Lu$_{3}$Se$_{2}$SI$_{3}$ (space group Pmmn) | PBE | average volume per atom 38.9 Å³ per atom
Ba$_{3}$SrNb$_{2}$O$_{9}$ (space group P6$_{3}$/m) | r2SCAN | average volume per atom 16.5 Å³ per atom [lab value: volume = 16.36 Å³/atom (diffraction)]
NaSrP (space group F$\bar{4}$3m) | r2SCAN+rVV10 | average volume per atom 28.8 Å³ per atom
BaCo$_{2}$O$_{3}$ (space group Imm2) | r2SCAN+U+rVV10 | average volume per atom 14.4 Å³ per atom
K<sub>5</sub>RbO<sub>3</sub> (space group R-3m) | r2SCAN | average volume per atom 23.2 Å³ per atom
Sc$_{3}$SnB$_{4}$ (space group R$\bar{3}$m), spin-restricted | PBE | average volume per atom 13.2 Å³ per atom
RbCrH$_{4}$ (space group C2/m) | r2SCAN+rVV10 | average volume per atom 14.9 Å³ per atom
Sr2Fe2O5 (space group I-42m) | r2SCAN+U | average volume per atom 13.9 Å³ per atom [lab value: Sr2Fe2O5 (Ima2): volume = 13.57 Å³/atom (diffraction)]
Ag$_{3}$F$_{2}$ (space group C2/m) | r2SCAN | average volume per atom 16.1 Å³ per atom
KMg$_{2}$GaF$_{6}$ (space group R3m) | r2SCAN | average volume per atom 12.7 Å³ per atom
CoCl2 (space group Pnnm) | r2SCAN+rVV10 | average volume per atom 19.4 Å³ per atom [lab value: CoCl2 (R-3m): volume = 21.09 Å³/atom (diffraction)]
FeCo2Ga5 (space group P42/m) | r2SCAN | average volume per atom 14.9 Å³ per atom
Na$_{2}$CuBe$_{3}$As$_{3}$ (space group Imm2) | HSEsol | average volume per atom 16.0 Å³ per atom
CaZr$_{2}$N$_{2}$ (space group P$\bar{3}$m1) | r2SCAN | average volume per atom 15.8 Å³ per atom
YLi<sub>2</sub>RbF<sub>6</sub> (space group P4/n) | PBE | average volume per atom 13.8 Å³ per atom
Ag$_{2}$ZrF$_{8}$ (space group C2/m) | r2SCAN | average volume per atom 17.5 Å³ per atom